How well do first-principles methods describe TbAl2Si2 (P-3m1)?

Lattice constant a
- calculated, PBEsol: 4.155 Å
- lab: 4.184 Å (powder, X-ray diffraction)

Volume
- calculated, SevenNet-l3i5 (machine-learned potential): 20.26 Å³/atom
- calculated, PBEsol: 19.6 Å³/atom
- calculated, vdW-DF-cx: 19.84 Å³/atom
- calculated, r2SCAN: 20.04 Å³/atom
- lab: 20.00 Å³/atom (diffraction)

Lattice constant c
- calculated, PBEsol: 6.553 Å
- lab: 6.596 Å (diffraction)